With DFT-PBEsol, we obtain for CdO (cadmium oxide) in Fm-3m, #225 (uniaxial strain ε = -0.8% along [110]) a strain energy of 0.312 meV per atom and an applied uniaxial stress (σ > 0 for tension) of -1.008 GPa.

With PBE+D3(BJ), we obtain for B₅N₆Sc in P-62m, #189 a theoretical Eg of 2.4 eV.

Calculations on GeSi9C4 in Cm (+1.5% biaxial strain in the (100) plane, other dimensions held) with DFT (r2SCAN) yield an avg. NN distance rNN of 1.978 Å, a min. C–1NN distance of 1.911 Å and a longest C–X distance (X = first-shell neighbor) of 2.080 Å.

Calculations on Au₂Mn₃PtSb₃ in P3m1, #156 with DFT (r2SCAN) yield a DOS near EF (about ±0.2 eV) of 0.149 states/eV per atom, a DOS spin polarization near EF of 91.35 % and a largest local magnetic moment (spin contribution) of 4.343 Bohr magnetons.

Calculations on FeGa₂Te₄ in P-42m, #111 with DFT-PBEsol (remark: not the ground state) yield a net magnetic moment μ of 0.6 Bohr magnetons per atom.

With SevenNet-0 (machine-learned potential), we obtain for MgSiO₃ (magnesium metasilicate) in C2/m, #12 (uniaxial ε_[010] = +2.25%, ε⊥ = 0) (remark: without LO-TO splitting) a maximum zone-center phonon frequency (no LO-TO splitting) of 997 cm^-1. As measured, unstrained MgSiO3 (R-3) has a highest zone-centre phonon of 802 cm⁻¹ (powder, 293 K, Raman spectroscopy).

With DFT-PBE, we obtain for AsGa₂P in P3m1, #156 an average electron effective mass of 0.10 m0.

Calculations on fluorite-type cobalt disilicide in Fm-3m, #225 (P = 3 GPa) with PW91 (remark: without LO-TO splitting) yield a maximum zone-center phonon frequency (no LO-TO splitting) of 338 cm^-1.

With MACE-MPA-0+D3(BJ) (machine-learned potential), we obtain for LiAsO₂ (lithium metaarsenite) in P4mm, #99 (remark: doubtful: it relaxed to a cell whose proportions differ from the given one's by over 8%) a heat of formation of -1.5 eV per atom.

Calculations on Pb₇SeTe₆ in C2/m, #12 with GFN1-xTB (tight binding) yield a G_VRH of 49.01 GPa and an E_Hill of 125.5 GPa.

Calculations on dhcp aluminum ((0001) biaxial strain, ε = +1%) with DFT-PBEsol yield an a-axis length of 2.865 Å, a length of lattice vector c of 9.286 Å, a D_calc of 2.715 g/cm^3, an avg. NN distance rNN of 2.850 Å, a min. Al–1NN distance of 2.850 Å and a longest Al–X distance (X = first-shell neighbor) of 2.865 Å. As measured, unstrained Al (Fm-3m) has a density of 2.699 g/cm³ (99.996% Al).

With DFT-PBEsol, we obtain for Al₃AsPSb in P3m1, #156 an elastic stiffness c33 of 134.9 GPa, an elastic stiffness c44 of 32.06 GPa, a Hill-averaged Poisson ratio of 0.268, a Vickers hardness predicted by an empirical model of 5.560 GPa, a longitudinal wave speed cL in a polycrystal of 5.761 km/s and a transverse acoustic velocity vT in polycrystalline form of 3.242 km/s.

With DFT-PBEsol, we obtain for NbRu in Cmmm, #65 a V/N of 15 Å^3/atom. Measurements on NbRu (P4/mmm) find a volume of 15.21 Å³/atom (diffraction).

With DFT-PBE, we obtain for Dy2Fe12Al5 in R3m an a-axis length of 8.537 Å and a length of lattice vector c of 12.54 Å.

With DFT-PBE, we obtain for GeN₈Si₄Zr in I-4, #82 a D_calc of 4.173 g/cm^3, an avg. NN distance rNN of 1.782 Å, an a-axis length of 6.801 Å, a length of lattice vector c of 6.682 Å and an average distance from the Zr site to its 4 nearest neighbors of 2.022 Å.

With SevenNet-l3i5 (machine-learned potential), we obtain for C₂Hf₃NTa₃ in P3, #143 an elastic stiffness c44 of 78.92 GPa, a Hill-averaged Poisson ratio of 0.336, a longitudinal wave speed cL in a polycrystal of 4.613 km/s, a transverse acoustic velocity vT in polycrystalline form of 2.294 km/s and a θD^el of 310.6 K.